DFT (r2SCAN) gives the Au-Sn compound Au7Sn in C2/m, No. 12 a Drude plasma energy ħΩ_p of 6.94 eV, a Fermi-surface rms average of vF of 10.8 ×10⁵ m/s, a ρλ of 11.3 ×10⁻¹⁶ Ω m², a smallest principal plasma frequency of 6.64 eV, a largest principal plasma frequency of 7.19 eV and a ρ0λ along the best axis of 10.7 ×10⁻¹⁶ Ω m². DFT (r2SCAN) predicts that the Ag-Au-In compound Ag2AuIn in I4/mmm, No. 139 has a Drude plasma energy ħΩ_p of 8.23 eV, a Fermi-surface rms average of vF of 13.4 ×10⁵ m/s, a ρλ of 10.0 ×10⁻¹⁶ Ω m², a smallest principal plasma frequency of 7.41 eV, a largest principal plasma frequency of 8.61 eV and a ρ0λ along the best axis of 9.26 ×10⁻¹⁶ Ω m². DFT (r2SCAN) gives LuIr3B2 in P6/mmm a Drude plasma energy ħΩ_p of 4.29 eV, a Fermi-surface rms average of vF of 5.83 ×10⁵ m/s, a ρλ of 16.6 ×10⁻¹⁶ Ω m², a smallest principal plasma frequency of 3.30 eV, a largest principal plasma frequency of 5.79 eV and a ρ0λ along the best axis of 9.77 ×10⁻¹⁶ Ω m². DFT (r2SCAN) gives Ti3CNS in P-3m1, No. 164 a Drude plasma energy ħΩ_p of 2.84 eV, a Fermi-surface rms average of vF of 3.05 ×10⁵ m/s, a ρλ of 20.5 ×10⁻¹⁶ Ω m², a smallest principal plasma frequency of 2.71 eV, a largest principal plasma frequency of 3.10 eV and a ρ0λ along the best axis of 18.3 ×10⁻¹⁶ Ω m². DFT (r2SCAN) predicts that Pt3Ba2SbO12 in R-3m, No. 166 has a Drude plasma energy ħΩ_p of 1.72 eV, a Fermi-surface rms average of vF of 2.30 ×10⁵ m/s, a ρλ of 43.4 ×10⁻¹⁶ Ω m², a smallest principal plasma frequency of 1.07 eV, a largest principal plasma frequency of 1.97 eV and a ρ0λ along the best axis of 36.0 ×10⁻¹⁶ Ω m². DFT (r2SCAN) predicts that Y2GaAlC in P4/mmm has a Drude plasma energy ħΩ_p of 3.10 eV, a Fermi-surface rms average of vF of 5.62 ×10⁵ m/s, a ρλ of 30.0 ×10⁻¹⁶ Ω m², a smallest principal plasma frequency of 3.09 eV, a largest principal plasma frequency of 3.12 eV and a ρ0λ along the best axis of 27.4 ×10⁻¹⁶ Ω m². DFT (r2SCAN) predicts that the Ba-Au-Zn-Sn compound BaAu2ZnSn in I-4m2, No. 119 has a Drude plasma energy ħΩ_p of 4.48 eV, a Fermi-surface rms average of vF of 7.04 ×10⁵ m/s, a ρλ of 18.6 ×10⁻¹⁶ Ω m², a smallest principal plasma frequency of 3.67 eV, a largest principal plasma frequency of 4.83 eV and a ρ0λ along the best axis of 15.4 ×10⁻¹⁶ Ω m². DFT (r2SCAN) predicts that Sc4BiN2S in P-6m2, No. 187 has a Drude plasma energy ħΩ_p of 3.85 eV, a Fermi-surface rms average of vF of 4.11 ×10⁵ m/s, a ρλ of 15.0 ×10⁻¹⁶ Ω m², a smallest principal plasma frequency of 1.69 eV, a largest principal plasma frequency of 4.56 eV and a ρ0λ along the best axis of 11.1 ×10⁻¹⁶ Ω m². DFT (r2SCAN) gives YGaGe (yttrium gallium germanide) in Cc, No. 9 a Drude plasma energy ħΩ_p of 1.74 eV, a Fermi-surface rms average of vF of 4.82 ×10⁵ m/s, a ρλ of 83.9 ×10⁻¹⁶ Ω m², a smallest principal plasma frequency of 1.68 eV, a largest principal plasma frequency of 1.82 eV and a ρ0λ along the best axis of 77.0 ×10⁻¹⁶ Ω m². DFT (r2SCAN) predicts that face-centered cubic Co has a Drude plasma energy ħΩ_p of 8.00 eV, a Fermi-surface rms average of vF of 6.55 ×10⁵ m/s, a ρλ of 5.84 ×10⁻¹⁶ Ω m² and a transport spin polarization Pt of 36 %. Experimentally, Co (P63/mmc) has a plasma energy of 3.97 eV (Drude fit by eye to infrared optical constants) and a product of resistivity and mean free path of 12.2 10⁻¹⁶ Ω m² (film, by Fuchs' model, Fuchs-Sondheimer fit of resistivity against thickness). DFT (r2SCAN) predicts that V2PtN in Cmcm has a Drude plasma energy ħΩ_p of 3.09 eV, a Fermi-surface rms average of vF of 2.56 ×10⁵ m/s, a ρλ of 14.5 ×10⁻¹⁶ Ω m², a smallest principal plasma frequency of 1.79 eV, a largest principal plasma frequency of 3.64 eV and a ρ0λ along the best axis of 11.0 ×10⁻¹⁶ Ω m². DFT (r2SCAN) predicts that Pt6InGe in P4/mmm has a Drude plasma energy ħΩ_p of 2.93 eV, a Fermi-surface rms average of vF of 3.19 ×10⁵ m/s, a ρλ of 19.4 ×10⁻¹⁶ Ω m², a smallest principal plasma frequency of 2.89 eV, a largest principal plasma frequency of 2.95 eV and a ρ0λ along the best axis of 19.1 ×10⁻¹⁶ Ω m².